{"compound": "B20 FeSi", "system": "6 GPa", "method": "HSE06 hybrid DFT", "remark": "doubtful: the step to a band edge, which was taken from another method's bands, may not hold here", "computed bandgap [eV]": 1.39, "experiment": "FeSi (B20, P213) at ambient pressure: band gap 0.06 eV (approximate value)"}
{"compound": "beta-SiC", "system": "(111) biaxial strain, ε = +1%", "method": "HSE06 hybrid DFT", "computed bandgap [eV]": 2.31, "experiment": "unstrained SiC (3C, F-43m): band gap 2.39 eV (298 K)"}
{"compound": "Li₂Au₃Cl₆", "space_group": "No. 12", "method": "DFT (PBE)", "computed bandgap [eV]": 0.00}
{"compound": "ilmenite CdTiO3", "space_group": "R-3", "system": "+2% biaxial strain in the (0001) plane", "method": "DFT-LDA", "computed bandgap [eV]": 3.00, "experiment": "CdTiO3 (R-3): band gap 4.03 eV (film, 174.85 nm, UV-Vis transmission)"}
{"compound": "LuPdGa₂", "space_group": "No. 65", "method": "DFT (PBEsol)", "computed bandgap [eV]": 0.00}
{"compound": "alpha-WO₃", "space_group": "No. 129", "system": "(001) biaxial strain, ε_∥ = -3%, ε_⊥ = 0", "method": "HSE06@PBE", "computed bandgap [eV]": 2.25, "experiment": "unstrained WO3 (P21/c): band gap 2.7 eV (indirect)"}
{"compound": "rhombohedral KNbO3", "space_group": "R3m", "system": "+1% uniaxial strain along [11-20]", "method": "DFT (PBEsol)", "computed bandgap [eV]": 2.23}
{"compound": "CuAu-I Ga₀.₅Al₀.₅As", "method": "PBE0", "computed bandgap [eV]": 2.23}
{"compound": "8H-ZnS", "system": "(0001) biaxial strain, ε_∥ = -4.5%, ε_⊥ = 0", "method": "DFT (PBEsol)", "computed bandgap [eV]": 2.33, "experiment": "unstrained ZnS (8H, P63mc): band gap 3.83 eV"}
{"compound": "pre-perovskite PbTiO₃", "space_group": "No. 87", "method": "SCAN", "computed bandgap [eV]": 2.61}
{"compound": "ordered AlP₀.₇₅As₀.₂₅", "space_group": "No. 8", "method": "DFT (PBEsol)", "computed bandgap [eV]": 1.33}
{"compound": "TlBe2BO3F2", "space_group": "R32", "system": "on the lattice of CsBe2BO3F2", "method": "DFT (PBE)", "computed bandgap [eV]": 4.58}